Simulation summary

| Compound | Symmetry | Method | Shear modulus G [GPa] | Modulus of elasticity in tension [GPa] | Poisson coefficient | Crystallographic density D<sub>x</sub> [g/cm3] | Hydrostatic bulk modulus [GPa] | Universal anisotropy | experiment |
|---|---|---|---|---|---|---|---|---|---|
| Na<sub>5</sub>MnO<sub>4</sub> | Pmn2<sub>1</sub>, No. 31 | r2SCAN+U | 30.9 | 78.9 | 0.28 | 2.91 | 58.8 | 0.20 | - |
| Cu<sub>2</sub>AuGaTe<sub>4</sub> | I-42m, No. 121 | r2SCAN+rVV10 | 11.0 | 31.1 | 0.42 | 6.99 | 61.7 | 3.6 | - |
| BrCl | Cmcm, No. 63 | r2SCAN+rVV10 | 7.5 | 18.8 | 0.26 | 3.41 | 11.8 | 1.2 | - |
| Pd<sub>20</sub>Te<sub>7</sub> | R-3, No. 148 | r²SCAN | 23.1 | 65.2 | 0.41 | 10.8 | 124 | 0.23 | - |
| V<sub>5</sub>Mo<sub>3</sub> | Cmmm, No. 65 | r²SCAN | 58.6 | 161 | 0.38 | 7.99 | 222 | 1.8 | - |
| BiSnTaO<sub>6</sub> | P-31c, No. 163 | r²SCAN | 64.8 | 169 | 0.31 | 8.15 | 137 | 0.65 | - |
| YMgPdIn | F-43m, No. 216 | r²SCAN | 18.1 | 50.4 | 0.39 | 6.53 | 75.8 | 0.44 | - |
| rock-salt PbTe | Fm-3m | r2SCAN+rVV10 | 27.5 | 68.4 | 0.24 | 8.13 | 44.7 | 2.6 | shear modulus = 23.1 GPa, Young's modulus = 56.9 GPa, Poisson's ratio = 0.26, density = 8.164 g/cm³ (cubic, 298 K), bulk modulus = 41 GPa (rock-salt) |
| Sc<sub>4</sub>CuIn<sub>3</sub> | P4/mmm, No. 123 | r²SCAN | 39.5 | 101 | 0.28 | 5.81 | 76.8 | 1.3 | - |
| CaCuAu4Zn2 | R-3m | r²SCAN | 22.9 | 62.8 | 0.37 | 11.7 | 74.3 | 3.3 | - |
| BaPtGa | P2<sub>1</sub>3, No. 198 | r²SCAN | 12.4 | 34.7 | 0.40 | 8.23 | 58.0 | 0.06 | - |
| Sc<sub>3</sub>Mg<sub>2</sub>Cu<sub>2</sub> | Cmmm, No. 65 | r²SCAN | 21.3 | 57.3 | 0.34 | 3.69 | 59.2 | 4.4 | - |